[HSE06 hybrid DFT] tetragonal Ta-Ti-Zn-Ga compound TaTiZnGa (I-4m2, No. 119): theoretical Eg = 0.00 eV
[MS-B86bl] monoclinic SiSeSF5 (Cm, No. 8): theoretical Eg = 0.00 eV
[HSE12+SOC] Sr2In2PAs (P-6m2): theoretical Eg = 0.00 eV
[revPBE0] tetragonal manganese rhenium gallium silicide MnRe3Ga4Si4 (I4mm, No. 107), +3% [110] uniaxial strain, lateral dimensions fixed: theoretical Eg = 1.65 eV
[DFT-LDA] cubic barium iridium zinc oxide Ba2IrZnO6 (Fm-3m, No. 225) (remark: not the ground state): theoretical Eg = 0.00 eV
[r2SCAN meta-GGA] rhombohedral In4NPAs2 (R3m, No. 160), uniaxially strained by -1% along [1-100]: theoretical Eg = 0.00 eV
[HSE06 hybrid DFT] Pb3ZnSn2Te6 (Amm2) (remark: doubtful: the gap is so narrow that the bands may be crossed or inverted): theoretical Eg = 0.11 eV
[DFT (PBEsol)] KRbMg2Bi2 (P4mm): theoretical Eg = 0.40 eV
[OFR2] orthorhombic SnSi4C (Imm2, No. 44): theoretical Eg = 0.00 eV
[M06-SX] Pb3CdSe2Te2 (R3m), on the lattice of Hg3CdSe2Te2: theoretical Eg = 0.37 eV
[HSE06 hybrid DFT] NaHgTe (C2/m): theoretical Eg = 1.61 eV
[GW (G0W0 from PBEsol)] tetragonal GaAl2As2Sb (I-4m2, No. 119), uniaxially strained by +2.25% along [100]: theoretical Eg = 1.49 eV
[HSE06 hybrid DFT] cubic Au-Cu-Pd compound AuCu4Pd (F-43m, No. 216): theoretical Eg = 0.00 eV
[r2SCAN meta-GGA] tetragonal Ba-Ga-Al compound BaGa4Al3 (P4/mmm, No. 123): theoretical Eg = 0.00 eV
[HSE06 hybrid DFT] LaB2C2 (I4/mcm), on the lattice of YB2C2: theoretical Eg = 0.00 eV
[HISS+SOC] orthorhombic ordered Ga0.5Al0.5BSb2 (Amm2, No. 38): theoretical Eg = 0.53 eV
[vdW-DF2] orthorhombic Mg-Cu-Al compound MgCuAl (Imma, No. 74), under 20 GPa: theoretical Eg = 0.00 eV
[LDA (VWN)] LaY2LuO6 (P3m1): theoretical Eg = 3.80 eV
[HSE06+D3] rhombohedral C3H12GaN (R3m, No. 160): theoretical Eg = 6.84 eV
[DFT (PBEsol)] tetragonal zinc silicide Zn4Si (I4/m, No. 87): theoretical Eg = 0.00 eV
[MS1] tetragonal Mg-Cd-Sn compound MgCd2Sn (P4/mmm, No. 123), lattice parameters set to MgAg2Sn values: theoretical Eg = 0.00 eV
[r2SCAN+D3(BJ)-ATM] tetragonal ordered In0.75Al0.25As (I-42m, No. 121): theoretical Eg = 0.74 eV
[DD-RSH-CAM] monoclinic aluminium vanadate (P2/c, No. 13): theoretical Eg = 3.68 eV
[rVV10] trigonal ordered W0.25Mo0.75SeTe (P3m1, No. 156), +1.12% shear, axes [1-100] and [11-20]: theoretical Eg = 0.41 eV
[DFT (PBEsol)] rhombohedral ordered In0.125Ga0.375Al0.5As (R3m, No. 160): theoretical Eg = 0.48 eV
[HSE06 hybrid DFT] cubic copper(I) nitride (Pm-3m, No. 221), under biaxial strain of +0.75% in the (001) plane: theoretical Eg = 1.01 eV [lab value: unstrained Cu3N (Pm-3m): band gap = 1.75 eV]
[DD-RSH-CAM] r-boron nitride (R3m, No. 160), under biaxial strain of +1.5% in the (0001) plane: theoretical Eg = 6.33 eV [lab value: unstrained BN (3-layer polytype, R3m): optical gap = 5.95 eV (8 K, micro-photoluminescence)]
[HSE06 hybrid DFT] tetragonal Zn2PSe4 (I-42m, No. 121): theoretical Eg = 0.00 eV
[r2SCAN+rVV10] ZrMoGeS6 (P3m1): theoretical Eg = 0.00 eV
[HSE06 hybrid DFT] cubic potassium cadmium fluoride K2CdF6 (Fm-3m, No. 225) (remark: doubtful: a missing or small moment may come from starting with too little spin, or none): theoretical Eg = 0.00 eV
[HISS] trigonal TaV3Si2C2 (P3m1, No. 156), lattice parameters set to TaV3Ga2C2 values: theoretical Eg = 0.00 eV
[DFT (PBEsol)] chalcostibite copper antimony disulfide (Pnma, No. 62), under biaxial strain of -1.2% in the (100) plane: theoretical Eg = 0.50 eV [lab value: CuSbS2 (Pnma): optical gap = 1.4 eV (taken as an indirect edge, at an unstated temperature, by diffuse reflectance, on a powder)]